When AlPO4 (C2221) is calculated with r²SCAN+rVV10, the lowest optical vibration at Γ is 64 cm⁻¹ and the highest vibration at Γ, with the longitudinal shift is 1253 cm⁻¹.
We ran r²SCAN, of the electrons alone, at long wavelengths on Na₂LiNb₃O₉ (P3c1, no. 158) and found that its refractive index is 2.181 and its birefringence is 0.080.
We ran r2SCAN on PdIn2Te3 (P-3m1) and found that its density is 7.41 g/cm³, its cohesive energy is 2.97 eV/atom and its states at Fermi level is 0.562 per eV per atom.
In experiments on BaTaS3 (P63/mmc), the density is 5.8 g/cm³ (hexagonal, BaVS3 type). When BaTaS3 (P63/mmc) is calculated with vdW-DF3-opt2, the density is 6.02 g/cm³, the energy above competing phases is -13 meV/atom and the states at Fermi level is 0.26 per eV per atom.
When YTiNbO₆ (P2₁/c, no. 14) is calculated with LDA, the net magnetic moment is 0.00 μB/atom.
We ran r2SCAN on UZrC₂ (R3̄m, no. 166) and found that its density is 10.25 g/cm³, its energy above competing phases is 10 meV/atom, its cohesive energy is 7.23 eV/atom and its states at Fermi level is 0.55 per eV per atom.
When Y₂ThSe₄ (Cmmm, no. 65) is calculated with r²SCAN+rVV10, the computed band gap is 0.00 eV.
Measurements on As2S3 (phase not stated) find a smallest direct gap of 2.9 eV (single crystal, optical absorption and reflectivity). When As2S3 (C2) is calculated with HSE06, the computed least direct gap is 2.27 eV.
We ran r2SCAN on KBaScF₆ (F4̄3m, no. 216) and found that its net magnetic moment is 0.00 μB/atom.
When NaAcS₂ (P3m1, no. 156) is calculated with r2SCAN, the density is 4.63 g/cm³, the energy above competing phases is 47 meV/atom and the cohesive energy is 4.69 eV/atom.
When CaCd2In (Fm-3m) is calculated with r2SCAN, the density is 6.56 g/cm³, the energy above competing phases is 95 meV/atom, the cohesive energy is 1.95 eV/atom and the states at Fermi level is 0.33 per eV per atom.
We ran PBE0 on CsHBr₂ (I4/mcm, no. 140) and found that its computed least direct gap is 6.37 eV and its density is 3.40 g/cm³.
We ran r2SCAN on LaRuSi2P (I4mm) and found that its net magnetic moment is 0.00 μB/atom.
We ran r²SCAN, of the electrons alone, at long wavelengths on K3ReO2(CN)4 (P-1) and found that its birefringence is 0.113 and its refractive index is 1.598.
When SnTa₂MoS₆ (P6̄m2, no. 187) is calculated with LDA, the density is 6.93 g/cm³ and the states at Fermi level is 0.34 per eV per atom.
When YOF (R-3m) is measured, the band gap is 7.2 eV (powder). When YOF (phase not stated) is measured, the density is 5.18 g/cm³. When cubic YOF (F-43m) is calculated with HSE06, the computed least direct gap is 7.58 eV and the density is 5.30 g/cm³.
When Si5H3Cl (P3) is calculated with HSE06+D3, the energy above competing phases is 82 meV/atom.
We ran HSE06 with spin-orbit coupling on NaBiSn₂Te₄ (C2/m, no. 12) and found that its band gap with spin-orbit coupling in HSE06 is 0.00 eV.
We ran DD-r²SCANH with spin-orbit coupling on AlTaO₄ (I4₁md, no. 109) and found that its excess of the least direct gap over the band gap by DD-r2SCANH is 0.01 eV.
When Li₂Tl₂SiO₄ (C2, no. 5) is calculated with r2SCAN, the energy above competing phases is 92 meV/atom.
When HfSiTe (P4/nmm, no. 129) is calculated with r2SCAN, the phonon-limited resistivity at 300 K along the best direction is 10.96 μΩ cm, the ratio of the highest to the lowest resistivity by direction is 18.36, the phonon-limited resistivity at 77 K by Ziman's formula in r2SCAN is 1.82 μΩ cm, the rise of the phonon-limited resistivity with temperature at 300 K in r2SCAN is 0.396 % per K, the Drude lifetime of the electrons at 300 K in r2SCAN is 22.4 fs and the plasma energy in r2SCAN is 3.70 eV.
We ran r²SCAN+rVV10 on RuOsGe₃ (Pnc2, no. 30) and found that its lowest optical vibration at Γ is 60 cm⁻¹, its highest vibration at Γ, with the longitudinal shift is 347 cm⁻¹ and its mean frequency of the polar vibrations is 85 cm⁻¹.
We ran r2SCAN on GaAsO₄ (I4₁md, no. 109) and found that its mean electron effective mass is 0.28 m_e.
We ran r2SCAN on Ca₃N (P6₃/mcm, no. 193) and found that its net magnetic moment is 0.00 μB/atom.
When LaTh₂ (I4/mmm, no. 139) is calculated with r2SCAN, the net magnetic moment is 0.00 μB/atom.
We ran r2SCAN on LaRu2GeSi (I4mm) and found that its formation energy is -0.84 eV/atom.
When Li₂Hg₂Al (R3̄m, no. 166) is calculated with r2SCAN, the width of the hyperbolic range of photon energy is 0.00 eV, the chroma C* is 6, the lightness L* is 87, the redness a* is -1, the yellowness b* is 6 and the least plasma energy over polarisations is 4.87 eV.
When Ba₂BiSbI₂ (P4̄m2, no. 115) is calculated with r²SCAN+rVV10, the net magnetic moment is 0.00 μB/atom.
We ran r²SCAN+rVV10 on Tl2AgCuI4 (I-42m) and found that its density is 7.09 g/cm³, its energy above competing phases is 21 meV/atom and its cohesive energy is 2.70 eV/atom.
We ran r2SCAN on TaMo (P4/nmm) and found that its density is 13.77 g/cm³, its energy above competing phases is -46 meV/atom, its cohesive energy is 6.93 eV/atom and its states at Fermi level is 0.57 per eV per atom.
When LaAgNb₄O₁₂ (P2/c, no. 13) is calculated with r2SCAN, the volume is 13.5 Å³/atom.
Experiment gives NbNi3 (δ) a formation enthalpy of -130 kJ/mol. When γ''-NbNi3 (I4/mmm) is calculated with r2SCAN, the formation energy is -0.27 eV/atom.